Within HISS, the (100) surface of HfTaGe (I4/mmm) (7.7 Å film) is found to have a calculated energy gap of 0.00 eV.
A (100) slab of tetragonal PdNiAu6 intermetallic (I4/mmm) (film thickness 10.1 Å) was studied in hybrid DFT (HSE06), where its calculated energy gap equals 0.00 eV.
Within HISS, the (100) surface of MgCd2S2Se (Imm2) (10.4 Å film) is found to have a calculated energy gap of 3.28 eV.
Within PBEsol+DMFT, a (110) slab of orthorhombic manganese zinc nitride (MnZn2N3) (Cmc21) (film thickness 9.4 Å) (remark: not the ground state) is found to have a calculated energy gap of 0.00 eV.
Within hybrid DFT (HSE06), the (010) surface of AgGe2As3 (Cc) (18.3 Å film) is found to have a calculated energy gap of 0.19 eV.
The (11-20) surface of RuNi2Cu (R3m) (3.8 Å film) was studied in BLYP, where its calculated energy gap equals 0.00 eV.
Within BLYP, a (110) slab of tetragonal Zr2Ta2Rh intermetallic (I4/mmm) (film thickness 9.4 Å) is found to have a calculated energy gap of 0.00 eV.
Within r2SCAN50, monoclinic Ba2SiSe5 (Cm) is found to have a calculated energy gap of 4.08 eV.
A (110) surface slab of RhNiAl2 intermetallic (approximately 12 Å thick, with Ti on the outermost Al sites) was studied in hybrid DFT (HSE06), where its calculated energy gap equals 0.00 eV.
A (100) surface slab of calcium cobalt silicide (CaCo2Si2) (approximately 10 Å thick, with Zn on the outermost Co sites) was studied in hybrid DFT (HSE06), where its calculated energy gap equals 0.00 eV.
Within PBEsol+DMFT, tetragonal Nb2CrRu intermetallic (P4/mmm) is found to have a calculated energy gap of 0.00 eV.
Within DFT (r2SCAN), a (100) slab of monoclinic RuCo2Ni3Al6 intermetallic (P2/m) (film thickness 6.0 Å) (remark: doubtful: the cell isn't fully relaxed) is found to have a calculated energy gap of 0.00 eV.
A (010) film of Rh3CuZn2 (about 13 Å thick ({110} on the underlying cubic axes), with Ag for the outermost Cu) was studied in hybrid DFT (HSE06), where its calculated energy gap equals 0.00 eV.
Within hybrid DFT (HSE06), a (001) slab of orthorhombic TaPt2Pd intermetallic (Pmmn) (film thickness 14.5 Å) is found to have a calculated energy gap of 0.00 eV.
The (110) surface of Cd2OSe (Cmc21) (10.8 Å film) was studied in HSEsol (remark: doubtful: the cells may differ in a second way, such as a distortion that only some of them made, so their differences needn't come from the stated change), where its calculated energy gap equals 1.54 eV.
Within HISS, orthorhombic rubidium antimonide (RbSb) (P212121) is found to have a calculated energy gap of 1.23 eV. Measurements on it find a band gap of 0.88 eV.
The (100) surface of Y4SiGeS2 (I-4m2) (14.1 Å film) was studied in hybrid DFT (HSE06), where its calculated energy gap equals 0.00 eV.
Within r2SCAN+rVV10, rhombohedral Sb2SSe2 (R3m) is found to have a calculated energy gap of 0.60 eV. In experiments on Sb2SSe2 (alloy, Pnma), the band gap is 1.25 eV (nanostructure, optical absorption).
Within r2SCAN+SOC, a (110) slab of tetragonal yttrium niobium nitride (Y4NbN5) (I4) (film thickness 10.6 Å) is found to have a calculated energy gap of 0.00 eV.
Within hybrid DFT (HSE06), a (11-20) surface slab of ordered Hf0.5Ti0.5Ni (about 8 Å thick, orientation given in the ordered crystal's axes, with cobalt in place of the outermost nickel) is found to have a calculated energy gap of 0.00 eV.
Within WC, a (010) surface slab of copper indium sulfide (CuInS2) (thickness ≈ 8 Å, indices referred to the ordered cell) is found to have a calculated energy gap of 0.98 eV.
monoclinic GaSi3Sn4Bi4 (Cm) was studied in MS-B86bl, where its calculated energy gap equals 0.00 eV.
Within hybrid DFT (HSE06), the (11-20) surface of YHfPt4Ga2 (P-6m2) (10.7 Å film) is found to have a calculated energy gap of 0.00 eV.
rock-salt ScN (Fm-3m) was studied in hybrid DFT (HSE06), where its calculated energy gap equals 0.93 eV. Experimentally, ScN (Fm-3m) has a band gap of 0.9 eV.
Within r2SCAN+rVV10, a (100) slab of orthorhombic MgNiSn2 intermetallic (Cmmm) (film thickness 9.2 Å) is found to have a calculated energy gap of 0.00 eV.
Within r2SCAN+SOC, tetragonal CeRh2Sn2 intermetallic (P4/nmm) is found to have a calculated energy gap of 0.00 eV.
monoclinic ordered Cd0.5Zn0.5Se0.5Te0.5 (010) (Cc) (film thickness 8.6 Å) was studied in HISS, where its calculated energy gap equals 2.75 eV.
monoclinic Ge11C (100) (C2) (film thickness 4.1 Å) was studied in DFT (r2SCAN), where its calculated energy gap equals 0.00 eV.
HgTe (Cm) was studied in DFT (LDA), where its calculated energy gap equals 0.00 eV. Experiment gives HgTe (F-43m) a band gap of 0 eV (a semimetal, at an unstated temperature).
A (111) slab of cubic copper silicide (Cu3Si) (Pm-3m) (film thickness 4.2 Å) was studied in hybrid DFT (HSE06), where its calculated energy gap equals 0.00 eV.
rhombohedral MgSc2Pd4Sn intermetallic (R-3m) was studied in HISS, where its calculated energy gap equals 0.00 eV.
alpha-Hf was studied in DFT (PBEsol), where its calculated energy gap equals 0.00 eV. Experimentally, it has a band gap of 0 eV (hcp, a metal, no gap).